Computed values

Task: estimate the HSE06+D3(BJ) result for B-niobia ([010] axis strained uniaxially by -0.8%).
Answer: calculated energy band gap 4.03 eV
Measurements on unstrained Nb2O5 (amorphous) find a band gap of 3.4 eV.

Task: estimate the HSE06@PBE result for CuPt-type In0.5Ga0.5P (at 1 GPa).
Answer: calculated smallest direct gap 1.528 eV
In the lab, In0.5Ga0.5P (CuPt-ordered, R3m) at ambient pressure shows a band gap of 1.85 eV (298 K, ordered alloy, smallest gap observed).

Q: What does DFT (PBEsol) give for Cu2CoPtAl4 (Cmmm, No. 65) (biaxial ε_∥ = -2%, (100) plane)?
A: The N(E) within ~0.2 eV of E_F is 0.389 states/eV per atom, the degree of spin polarisation around E_F is -9.79 %, the largest local spin magnetic moment μ_spin is 0.317 μ_B, the E_strained − E_unstrained is 2.690 meV per atom and the mean in-plane normal stress in the tension-positive convention is -1.426 GPa.

Task: estimate the PET-OMat-S (machine-learned potential) result for CaZrSi2 (Amm2).
Answer: volume 20.2 Å³ per atom

Task: estimate the r2SCAN meta-GGA result for beta′-TiNi2Al.
Answer: volume 12.5 Å³ per atom

Q: What does LDA (VWN) give for NbNiCo2 (P4/mmm, No. 123)?
A: The net spin moment is 0.16 μB per atom.

Q: What does DFT (PBEsol) give for ZrSnSe4 (Imma, No. 74) (biaxial ε_∥ = +2%, (100) plane)?
A: The N(E) within ~0.4 eV of E_F is 0.315 states/eV per atom.

Q: What does DFT (PBE) give for BaMgTa2N4 (I-4m2, No. 119)?
A: The N(E) within ~0.2 eV of E_F is 0.338 states/eV per atom.

Q: What does DFT (PBEsol) give for cubic strontium titanium oxide (remark: doubtful)?
A: The hole effective mass m_h* harmonically averaged over directions is 1.140 m_e.

Q: What does DFT (PBE) give for CdSb2TiS6 (R3, No. 146)?
A: The enthalpy of formation is -0.70 eV/atom.

Task: estimate the DFT (PBEsol) result for Sn4GeSi7 (Pm) (-2% biaxial strain in the (001) plane).
Answer: E_strained − E_unstrained 10.43 meV per atom and mean in-plane normal stress in the tension-positive convention -3.432 GPa

Q: What does DFT (PBE) give for PbLa2ZrO6 (R32) (remark: doubtful: it includes the strain energy of another functional's geometry)?
A: The enthalpy of formation is -2.67 eV/atom.

Task: estimate the LAK result for Ba2CuTeSe6 (I4/m, No. 87) (remark: doubtful: it includes the strain energy of another functional's geometry).
Answer: enthalpy of formation -0.87 eV/atom

Q: What does MACE-MPA-0+D3(BJ) (machine-learned potential) give for Al3P2As (I-4m2, No. 119)?
A: The volume is 20.9 Å³ per atom.

Task: estimate the PET-OMAD-S (machine-learned potential) result for SnO2 (P3121).
Answer: volume 16.5 Å³ per atom
In experiments on SnO2 (P42/mnm), the volume is 11.91 Å³/atom (diffraction).

Q: What does DFT (PBEsol) give for Pt5B4 (P6_3/mmc, No. 194)?
A: The volumetric mass density is 16.34 g cm⁻³, the ⟨d_NN⟩ is 2.128 angstrom, the cell parameter a is 3.615 angstrom, the lattice parameter c is 18.29 angstrom and the Pt-site bond distance averaged over the first neighbor shell is 2.288 angstrom.

Task: estimate the DFT (PBEsol) result for Ba2LiScO4 (P4/mmm, No. 123) (biaxial ε_∥ = +1%, (001) plane).
Answer: electron band mass 0.50 m_e

Task: estimate the PW91 result for Hf2V (P-6m2, No. 187).
Answer: volume 19.5 Å³ per atom

Q: What does vdW-DF-C09 give for ScAlN2 (P4/mmm) (+4.5% shear strain between [100] and [001])?
A: The hole effective mass m_h* harmonically averaged over directions is 0.319 m_e, the E_strained − E_unstrained is 12.90 meV per atom and the shear stress τ is 9.162 GPa.

Q: What does DFT-LDA give for YSc2InN4 (I4/mmm, No. 139)?
A: The electron band mass is 0.29 m_e.

Task: estimate the SevenNet-l3i5 (machine-learned potential) result for ZnTe (zinc telluride) (P6_3mc, No. 186).
Answer: enthalpy of formation -0.48 eV/atom
Experimentally, ZnTe (F-43m) has a formation enthalpy of -119 kJ/mol (at 298 K).

Q: What does PBE+U give for LiCo2P2O8 (C2, No. 5)?
A: The cell parameter a is 6.755 angstrom, the b-axis lattice constant is 7.719 angstrom, the lattice parameter c is 6.877 angstrom and the lattice angle β of the conventional cell is 90.40 degrees.

Task: estimate the GFN1-xTB (tight binding) result for TiS2 (titanium(IV) sulfide) (P6_3/mmc, No. 194).
Answer: volume 17.1 Å³ per atom
Experimentally, TiS2 (C2/m) has a volume of 39.12 Å³/atom (diffraction).

Q: What does WC give for BaPtSb (P-6m2, No. 187) (remark: doubtful)?
A: The Fermi velocity averaged over the Fermi surface is 4.233 10⁵ m/s.

Task: estimate the PET-MAD-S 1.6 (machine-learned potential) result for Al3GaO6 (R-3) (-1% biaxial strain in the (0001) plane).
Answer: E_strained − E_unstrained 3.052 meV per atom and mean in-plane normal stress in the tension-positive convention -5.649 GPa

Q: What does GLLB-SC give for Al2Ga6Te3Se3S2 (Pm, No. 6) (at 3 GPa)?
A: The hole effective mass m_h* harmonically averaged over directions is 0.312 m_e.

Task: estimate the DFT (PBE) result for ordered In0.5Al1.5O3 (R-3, No. 148).
Answer: bulk modulus B 203 GPa

Task: estimate the PW91 result for TcN (technetium mononitride) (P6_3/mmc, No. 194).
Answer: N(E) within ~0.2 eV of E_F 0.656 states/eV per atom and Fermi velocity averaged over the Fermi surface 5.384 10⁵ m/s

Q: What does DFT (PBEsol) give for TmSb (Fm-3m) (remark: without LO-TO splitting)?
A: The highest-frequency Γ mode without LO–TO splitting is 141 1/cm.

Task: estimate the HSE06@PBE result for Mg4PbSiO8 (F-43m, No. 216) (biaxial ε_∥ = +3%, (111) plane).
Answer: calculated smallest direct gap 3.052 eV

Q: What does Buckingham (force field) give for TiO2 (titania) (P3_121, No. 152) ([0001] axis strained uniaxially by +0.5%)?
A: The volume is 21.4 Å³ per atom.
Experiment gives unstrained TiO2 (P42/mnm) a volume of 10.41 Å³/atom (diffraction).

Task: estimate the r2SCAN meta-GGA result for Mg4GeSiO8 (F-43m, No. 216) (at the lattice parameters of Mg4SnSiO8).
Answer: isotropic Poisson ratio (VRH) 0.202, longitudinal wave speed c_L in a polycrystal 8.493 km s⁻¹, speed of sound (shear waves, polycrystal) 5.189 km s⁻¹ and Debye temperature derived from elastic moduli 782.1 K